DFT results

zinc mercury sulfide (ZnHgS₂) (space group No. 123) by PET-MAD-S 1.6 (machine-learned potential) => G_H 30.01 GPa, polycrystalline Young's modulus (Hill) 80.39 GPa, stiffness matrix element C11 128.4 GPa, stiffness matrix element C12 54.30 GPa, stiffness matrix element C13 66.00 GPa, stiffness matrix element C33 120.1 GPa
In₄PAs₂Sb (space group No. 25) by PET-OMat-S (machine-learned potential) => G_H 24.72 GPa, polycrystalline Young's modulus (Hill) 62.99 GPa, Poisson's ratio ν_H in the Hill approximation 0.274, Vickers hardness H_V from an empirical formula 3.733 GPa, v_L (polycrystal) 3.907 km/s, polycrystalline transverse sound velocity 2.180 km/s
Ga3As2P (space group P3m1), on the lattice of In3As2P by GFN1-xTB (tight binding) => G_H 24.05 GPa, polycrystalline Young's modulus (Hill) 55.57 GPa, stiffness matrix element C11 60.15 GPa, stiffness matrix element C12 11.62 GPa, stiffness matrix element C13 8.76 GPa, stiffness matrix element C33 63.20 GPa
Al₄TeSeS₂ (space group No. 156) by PET-MAD-S 1.6+D3(BJ) (machine-learned potential) => G_H 18.37 GPa, polycrystalline Young's modulus (Hill) 45.84 GPa, stiffness matrix element C11 96.40 GPa, stiffness matrix element C12 25.69 GPa, stiffness matrix element C13 8.47 GPa, stiffness matrix element C33 34.45 GPa
CdZn2Te3 (space group P63mc) by r2SCAN => G_H 19.74 GPa, polycrystalline Young's modulus (Hill) 51.72 GPa, stiffness matrix element C11 71.74 GPa, stiffness matrix element C12 33.45 GPa, stiffness matrix element C13 26.57 GPa
tungsten molybdenum sulfide (WMoS₆) (space group No. 123) by PET-OMAD-S (machine-learned potential) => G_H 33.96 GPa, polycrystalline Young's modulus (Hill) 91.18 GPa, stiffness matrix element C11 216.1 GPa, stiffness matrix element C12 37.01 GPa, stiffness matrix element C13 37.49 GPa, stiffness matrix element C33 211.0 GPa
iron cobalt tungsten oxide (FeCoW₂O₈) (space group No. 3) by MACE-MPA-0 (machine-learned potential) => G_H 48.41 GPa, polycrystalline Young's modulus (Hill) 129.7 GPa
indium phosphide (InP) by PBE => G_H 31.32 GPa, polycrystalline Young's modulus (Hill) 79.94 GPa, stiffness matrix element C11 86.87 GPa, stiffness matrix element C12 45.80 GPa, stiffness matrix element C44 41.57 GPa; vs observed: shear modulus = 33 GPa, Young's modulus = 86 GPa, C11 = 101 GPa, C12 = 58 GPa (zincblende), C44 = 46 GPa (single crystal, 298 K)
Sc2InAl2N5 (space group R-3m) by PET-MAD-S 1.6+D3(BJ) (machine-learned potential) => G_H 158.0 GPa, polycrystalline Young's modulus (Hill) 384.8 GPa, stiffness matrix element C11 450.4 GPa, stiffness matrix element C12 132.2 GPa, stiffness matrix element C13 94.23 GPa, stiffness matrix element C33 502.4 GPa
lanthanum zinc indium carbide (La₆ZnInC₂) (space group No. 123) by SevenNet-0 (machine-learned potential) => G_H 16.35 GPa, polycrystalline Young's modulus (Hill) 44.31 GPa, stiffness matrix element C11 89.15 GPa, stiffness matrix element C12 33.30 GPa, stiffness matrix element C13 31.42 GPa, stiffness matrix element C33 88.35 GPa
HfSiC₂ (space group No. 186) by SevenNet-l3i5 (machine-learned potential) => G_H 53.59 GPa, polycrystalline Young's modulus (Hill) 145.0 GPa, stiffness matrix element C11 269.7 GPa, stiffness matrix element C12 119.4 GPa, stiffness matrix element C13 107.8 GPa, stiffness matrix element C33 268.9 GPa
Pt₂BC₂ (space group No. 139) by SevenNet-l3i5 (machine-learned potential) => G_H 33.74 GPa, polycrystalline Young's modulus (Hill) 97.00 GPa, stiffness matrix element C11 242.9 GPa, stiffness matrix element C12 219.1 GPa, stiffness matrix element C13 169.4 GPa, stiffness matrix element C33 1005 GPa
yttrium scandium indium nitride (YScInN₃) (space group No. 44) by PET-OMat-S+D3(BJ) (machine-learned potential) => G_H 103.2 GPa, polycrystalline Young's modulus (Hill) 258.1 GPa, Poisson's ratio ν_H in the Hill approximation 0.251, v_L (polycrystal) 7.025 km/s, polycrystalline transverse sound velocity 4.052 km/s, Θ_D (elastic) 572.6 K
IrNi intermetallic (space group No. 123), at the lattice parameters of CoNi by r2SCAN => G_H 233.0 GPa, polycrystalline Young's modulus (Hill) 621.2 GPa, stiffness matrix element C11 1138 GPa, stiffness matrix element C12 412.7 GPa, stiffness matrix element C13 474.9 GPa, stiffness matrix element C33 705.6 GPa
zincblende CdSe (space group No. 216) by RPBE => G_H 15.51 GPa, polycrystalline Young's modulus (Hill) 41.98 GPa, stiffness matrix element C44 22.54 GPa; vs observed: CdSe (F-43m): Young's modulus = 53 GPa (film, on GaSb (211)B substrate, nanoindentation); CdSe (P63mc): shear modulus = 15.3 GPa
zirconium vanadium nitride (ZrVN₂) (space group No. 123) by MACE-MPA-0 (machine-learned potential) (remark: not the ground state) => G_H 100.7 GPa, polycrystalline Young's modulus (Hill) 263.6 GPa, stiffness matrix element C11 364.7 GPa, stiffness matrix element C12 171.1 GPa, stiffness matrix element C13 144.3 GPa, stiffness matrix element C33 421.2 GPa
LuAg2GaO4 (space group P1) by MACE-MPA-0 (machine-learned potential) => G_H 40.61 GPa, polycrystalline Young's modulus (Hill) 109.7 GPa, highest Γ-point phonon frequency of the simulation cell 599.0 1/cm, total energy with respect to the C2/m-ordered phase -7.453 meV per atom
4H-Ge (space group No. 194) by r2SCAN+rVV10 => G_H 54.41 GPa, polycrystalline Young's modulus (Hill) 129.9 GPa, energy difference ΔE with respect to the P43212 phase -149.2 meV per atom, Poisson's ratio ν_H in the Hill approximation 0.193, Vickers hardness H_V from an empirical formula 8.215 GPa; vs observed: Ge (Fd-3m): shear modulus = 52 GPa (300 K, sqrt(C44(C11-C12)/2) from single-crystal constants), Young's modulus = 131.6 GPa (isotropic aggregate from single-crystal elastic data), Poisson's ratio = 0.26 (296 K), Knoop hardness = 7.65 GPa
hafnium vanadium oxide (HfV₃O₈) (space group No. 6) by PET-OMat-S (machine-learned potential) => G_H 22.66 GPa, polycrystalline Young's modulus (Hill) 59.35 GPa, Poisson's ratio ν_H in the Hill approximation 0.309, v_L (polycrystal) 4.765 km/s, polycrystalline transverse sound velocity 2.503 km/s, Θ_D (elastic) 320.5 K
GaAl2As3 (space group Imm2) by PBEsol => G_H 40.46 GPa, polycrystalline Young's modulus (Hill) 102.1 GPa
W₂Mo₂GeSi₇ (space group No. 99) by PET-OMat-S (machine-learned potential) => G_H 154.4 GPa, polycrystalline Young's modulus (Hill) 369.0 GPa, stiffness matrix element C11 359.5 GPa, stiffness matrix element C12 129.9 GPa, stiffness matrix element C13 98.46 GPa, stiffness matrix element C33 444.9 GPa
Al₈N₅P₃ (space group No. 156) by PET-OMat-S (machine-learned potential) => G_H 52.59 GPa, polycrystalline Young's modulus (Hill) 138.1 GPa, stiffness matrix element C11 197.5 GPa, stiffness matrix element C12 64.18 GPa, stiffness matrix element C13 88.72 GPa, stiffness matrix element C33 239.0 GPa
CdI2-type MgI2 (space group P-3m1) by PET-OMat-S+D3(BJ) (machine-learned potential) => G_H 11.41 GPa, polycrystalline Young's modulus (Hill) 28.25 GPa, stiffness matrix element C11 51.55 GPa, stiffness matrix element C12 12.32 GPa, stiffness matrix element C13 5.26 GPa, stiffness matrix element C33 24.94 GPa
vanadium tantalum niobium carbide (VTaNbC₃) (space group No. 156) by MACE-MPA-0 (machine-learned potential) => G_H 189.3 GPa, polycrystalline Young's modulus (Hill) 473.6 GPa, stiffness matrix element C11 565.1 GPa, stiffness matrix element C12 178.9 GPa, stiffness matrix element C13 215.7 GPa, stiffness matrix element C33 502.1 GPa